Computed values

* B19 MoPt: TM volume 15 Å³/atom
* Co4N (space group Pm-3m), pressure: 4 GPa: vdW-DF2 volume 11 Å³/atom
* monoclinic BaBiO3 (space group C2/m): PET-OMAD-S (machine-learned potential) volume 16 Å³/atom; vs measured: volume = 16.42 Å³/atom (diffraction)
* Cu4P2O9 (space group Pnma): MACE-MPA-0 (machine-learned potential) volume 12 Å³/atom; vs measured: Cu4P2O9 (P-1): volume = 11.25 Å³/atom (diffraction)
* SnPb2TeO4Br2 (space group Amm2), +1.2% (100) biaxial strain: PET-OMat-S (machine-learned potential) volume 21 Å³/atom
* Nb3TaVN5 (space group Cm), -2% (001) biaxial strain: DFT (PBEsol) volume 10 Å³/atom
* Li2HgBr4 (space group Aem2): DFT (PBEsol) volume 28 Å³/atom
* SiO2 (space group P2_1): MS0 volume 15 Å³/atom; vs measured: SiO2 (P3121): volume = 12.62 Å³/atom (diffraction)